Simulation summary

In$_2$BiAs (I$\bar{4}$2d) by r²SCAN+rVV10 => ΔH$_f$ -0.2 eV per atom
Na3CaFeO4 (P-1) by r²SCAN+U => ΔH$_f$ -2.0 eV per atom
zircon-type HoCrO$_4$ by HSE06 => crystal density 6.01 g/cm³, E$_{compound}$ − E$_{competing}$ phases -8 meV/atom
Ca$_6$Sn$_2$NF (Fm$\bar{3}$m) by r2SCAN => shear modulus 43 GPa, E-modulus 100 GPa
CaO (Pm-3m) by GW (G0W0 from r²SCAN) => calculated energy band gap 5.5 eV [measured: CaO (Fm-3m): optical gap 6.9 eV (at an unstated temperature)]
ErBiO3 (R3c) by r²SCANh (remark: without LO-TO splitting) => highest-frequency Γ mode without LO–TO splitting 645 1/cm
Ti$_5$NbC$_3$ (C2/m), wavelength: 633, thickness: 10 by r2SCAN => smallest principal plasma frequency ħω_p 1.76 eV, ratio of the two largest principal plasma energies (smaller/larger) 0.96, optical reflectance for 633 nm light 57 %, Q$_{LSP}$ (−ε′/ε″) at 633 nm 0.14, CIE L* 77, a* 0.00
A15 Zr$_3$Sn (Pm$\bar{3}$n) by r²SCAN, from the optical spectrum => free-carrier plasma energy 3.66 eV
Cu$_2$HgIn$_2$S$_5$ (C222$_1$), temperature: 300 by HSE06 => largest eigenvalue of the κ$_l$ tensor at 300 K (HSE06 + BTE) 2.54 W m-1 K-1, isotropic average of κ$_l$ at 300 K in the absence of isotopic disorder (HSE06 Boltzmann transport calculation) 2.10 W m-1 K-1, proportion of heat-carrying phonon scattering due to 4-phonon interactions at 300 K (Peierls-Boltzmann equation, HSE06 hybrid functional) 27.3 %, κ-weighted median phonon MFP (HSE06, BTE, 300 K) 77.3 nm, a-axis lattice thermal conductivity at 300 K (BTE, HSE06) 1.48 W m-1 K-1, bb component of the lattice thermal conductivity tensor at 300 K (BTE with HSE06 force constants) 2.24 W m-1 K-1
TiIrBe$_2$ (Fm$\bar{3}$m) by r2SCAN => cell volume per atom 11 Å³/atom
Zn$_2$SiTe$_4$ (Pnma) by r2SCAN => crystal density 5.14 g/cm³, E$_{compound}$ − E$_{competing}$ phases 63 meV/atom, cohesive energy (E$_{coh}$) 2.69 eV per atom
Mg6Al7 (R-3m) by isotropic Eliashberg theory in r²SCAN => isotropic Eliashberg T$_c$ 0.4 K
wurtzite ZnTe by r²SCAN+rVV10 => static k value 10 [measured: ZnTe (zincblende): static permittivity 10.1 (clamped)]
Al2MoO6 (P42/mnm) by G0W0 from r²SCAN => calculated E$_g$ (G0W0, target gap for shifting the spectrum) 2.49 eV, calculated G₀W₀ quasiparticle band gap 2.49 eV
(11$\bar{1}$)-oriented La$_2$Pd$_2$Al surface (C2/c) by r2SCAN => surface energy γ 1.1 J m⁻²
HgAu2SnS4 (I-42m) by r²SCAN+rVV10 => ΔH$_f$ -0.1 eV per atom
Ga$_2$SiTe (I$\bar{4}$2d) by Boltzmann equation in r²SCAN => off-diagonal fraction κ$_{OD}$/κ$_L$ at 300 K (BTE, r2SCAN) 0.88 %, κ$_L$ anisotropy (max/min) at 300 K from the r²SCAN phonon BTE 1.12, lowest principal lattice thermal conductivity at 300 K from the phonon Boltzmann equation with r2SCAN force constants 10.89 W m-1 K-1, r2SCAN Boltzmann-equation mean phonon linewidth relative to frequency at 300 K 0.58 %, orientationally averaged κ$_{lat}$ at 300 K from r2SCAN 11.8 W m-1 K-1
TiVGaN (P63mc) by r2SCAN => total magnetic moment per atom 0.0 Bohr magnetons per atom
SrLaSn6 (R-3m) by r2SCAN => cell volume per atom 28 Å³/atom
(131)-oriented Li$_2$BaMg$_{10}$ surface (Fmmm) by r2SCAN => work function φ 3.2 eV
Tl$_2$Se$_3$ (C2/c) by r2SCAN => ΔH$_f$ -0.3 eV per atom
LaGeSe3 (P21/c) by r²SCAN+rVV10 => cell volume per atom 27 Å³/atom
Ga$_5$P$_3$Se$_3$ (Cc), carriers: electrons by HSE06 with spin-orbit coupling where it matters, over all directions => effective mass of electrons 0.46 mₑ
(10$\bar{1}$2)-oriented Fe$_{10}$Al$_6$B surface (P$\bar{3}$1m) by r2SCAN => surface energy γ 2.0 J m⁻²